{"compound": "Sn", "space_group": "Cmcm", "method": "HSE", "atomic volume [A^3/atom]": 38, "measured": "Sn (I41/amd): volume 27.05 Å³/atom (diffraction)"}
{"compound": "intermetallic HfZrAl", "space_group": "P6₃/mmc", "method": "MACE-MPA-0 (machine-learned potential)", "atomic volume [A^3/atom]": 20}
{"compound": "Ag2InSeS2", "space_group": "Cc", "system": "+2% biaxial strain in the (001) plane", "method": "r²SCAN", "atomic volume [A^3/atom]": 25}
{"compound": "mercury tantalum oxide (HgTa₂O₆)", "space_group": "P4₂/mnm", "method": "GGA-PBEsol", "atomic volume [A^3/atom]": 13}